When Y2OSe2 (Pnma) is calculated with LDA, the me* is 0.42 m₀.
We ran mBJ on ordered ScIn0.5Al0.5O3 (R3) (-1% biaxial strain in the (0001) plane) and found that its calculated electronic band gap is 5.73 eV.
When Y2Sc3N5 (R-3m) is calculated with PBEsol, the lattice constant a is 3.273 Å, the c-axis length is 40.06 Å, the ρ is 5.131 g/cc and the avg. NN distance rNN is 2.295 Å.
We ran PBE0@PBE on a two-dimensional (2D) nanosheet of CdTeMoO6 and found that its ionization potential (IP) is 9.27 eV.
When Re4S5Se3 (P3m1) is calculated with LDA, the density of states within about 0.4 eV of the Fermi energy is 0.730 states/eV per atom.
When InGaSe2 (I222) (-0.75% biaxial strain in the (001) plane) is calculated with PET-OMAD-S (machine-learned potential), the volume is 24.2 A^3/atom.
We ran GW (G0W0 from PBE) on ordered Ga0.5Al0.5N (P3m1) (+2.4% biaxial strain in the (0001) plane) and found that its calculated min. direct gap is 3.899 eV.
We ran GFN1-xTB (tight binding) on rock-salt titanium mononitride (Fm-3m) (+1% biaxial strain in the (110) plane) and found that its E_strained − E_unstrained is 2.445 meV/atom and its mean in-plane stress σ∥ (positive = tensile) is 3.856 GPa.
We ran SCAN on a two-dimensional (2D) nanosheet of BiSbTe3 and found that its electron affinity χ is 4.29 eV.
We ran r2SCAN on La2ScAlO6 (I4/m) (+0.8% biaxial strain in the (001) plane) and found that its volume is 12.2 A^3/atom.
We ran PBE on MgO (magnesia) (Pm-3n) (remark: doubtful: it includes the strain energy of another functional's geometry) and found that its total energy with respect to the P63/mmc structure is 92.94 meV/atom.
We ran PBEsol on Nb3V2N5 (R-3m) (at 2 GPa) and found that its change in cell volume is -0.611 %.
When Cd2Zn5S6Se (R3m) is calculated with PBE, the lattice constant a is 3.958 Å, the c-axis length is 68.84 Å, the ρ is 4.391 g/cc and the avg. NN distance rNN is 2.397 Å.
We ran PBE on ZrO2 (zirconium dioxide) (P42/nmc) (+0.5% uniaxial strain along [110]) and found that its mean transverse strain ε_trans is -0.102 %.
We ran PBE+D4 on CaCu5 (F-43m) and found that its volume is 14.3 A^3/atom.
When Li4CoCuIn2 (R3m) (+1.5% biaxial strain in the (11-20) plane, other dimensions held) is calculated with PBEsol, the avg. NN distance rNN is 2.653 Å, the min. In–1NN distance is 2.631 Å and the maximum distance from In to its first-shell neighbors is 3.180 Å.
Measurements on unstrained TiO2 (anatase, I41/amd) find a highest zone-centre phonon of 639 cm⁻¹ (powder, Raman). We ran PBEsol on anatase TiO2 (I41/amd) (-3% biaxial strain in the (110) plane, other dimensions held) (remark: without LO-TO splitting) and found that its highest Γ-point phonon frequency is 690 cm⁻¹.
When InGa5P3As3 (Cm) (-1.5% biaxial strain in the (001) plane) is calculated with HSE06@PBE, the calculated min. direct gap is 1.499 eV.
When TiAg (P4/nmm) (on the lattice of TiCu) is calculated with EAM (force field), the lowest optical phonon frequency at Γ (imaginary shown as negative) is 174.0 cm⁻¹.
We ran PBE on SnC (P3m1) and found that its direction-averaged hole mass mh (harmonic mean) is 0.172 m₀.
We ran PET-OMAD-S+D3(BJ) (machine-learned potential) on ScB5N6 (P-62m) and found that its formation energy per atom is -1.08 eV per atom.
We ran PBEsol on H2CdGeO4 (Pm) and found that its volume is 8.9 A^3/atom.
We ran PBE on VReS2Te2 (P-6m2) and found that its magnetic moment is 0.14 Bohr magnetons per atom.
Measurements on InN (P63mc) find a band gap of 0.69 eV. We ran r2SCAN on rock-salt indium(III) nitride (Fm-3m) and found that its calculated electronic band gap is 0.43 eV.